| Compound | Symmetry | System | measured | Functional | Calculated band gap Eg [eV] |
|---|---|---|---|---|---|
| spinel hafnium(IV) nitride | - | - | Hf3N4 (cubic Th3P4 type, I-43d): band gap = 1.8 eV (nearly direct; spectroscopy combined with theory, soft X-ray spectroscopy) | optB88-vdW | 0.9 |
| InGaS₃ | P2₁/m | - | InGaS3 (P61): band gap = 2.73 eV (imaging spectroscopic ellipsometry) | HSE06+D3(BJ) | 2.8 |
| NiCuAl₂ | Fm3̄m | - | - | HSE12s | 0.0 |
| Na₄CaSb₂ | R3̄m | - | - | HSE12 | 1.5 |
| NaAlAsH | P6₃mc | +2% uniaxial deformation along [112̄0] | - | GW (G0W0@r2SCAN) | 3.0 |
| Os₃As₂ | P3̄m1 | - | - | HISS | 0.0 |
| In₃GaN₄ | P3m1 | - | - | GGA-PBEsol | 0.0 |
| Rb₂CdO₂ | I4/mmm | - | - | HSE | 2.9 |
| In₈N₅P₃ | P3m1 | - | - | HSE | 0.0 |
| Sc₂Au₃Ag | P4mm | - | - | PBEsol+SOC | 0.0 |
| CuAsS | Pmn2₁ | keeping the NiAsS lattice | - | DFT-LDA | 0.0 |
| GeSi₄ | I4̄m2 | under 0.5 GPa | Si0.8Ge0.2 (alloy, amorphous): optical gap = 1.62 eV (film, hydrogenated (a-Si1-xGex:H), glow discharge) | evGW@r2SCAN | 1.1 |
| SrGaAs | P3m1 | - | - | r²SCAN | 0.4 |
| ZrSi₂Ge | I4/mmm | - | - | HSE | 0.0 |
| Sb2Al3As5 | I-4m2 | at 3 GPa | - | HSE | 0.0 |
| lead chloride | P2₁/m | +1% biaxial strain parallel to (100) | PbCl2 (Pnma): band gap = 4.86 eV (probably a direct gap, at an unstated temperature, from optical spectra, on microcrystals embedded in NaCl) | DSH | 5.3 |